DFT-PBE run on wurtzite beryllium oxide (No. 186) finished: GH = 153.7 GPa, VRH Young's modulus = 370.3 GPa, elastic modulus C11 = 427.5 GPa, elastic modulus C12 = 117.0 GPa, elastic modulus C13 = 82.76 GPa [expt.: shear modulus = 162 GPa, Young's modulus = 345 GPa (ceramic, 99.5% pure), C11 = 460.6 GPa (bromellite, single crystal), C12 = 126.5 GPa (single crystal, 300 K), C13 = 88.48 GPa (hexagonal, single crystal, 298 K)]
DFT-PBE run on trigonal GaScCu2O4 (No. 164) finished: GH = 48.68 GPa, VRH Young's modulus = 130.7 GPa, elastic modulus C11 = 198.5 GPa, elastic modulus C12 = 73.34 GPa, elastic modulus C13 = 93.35 GPa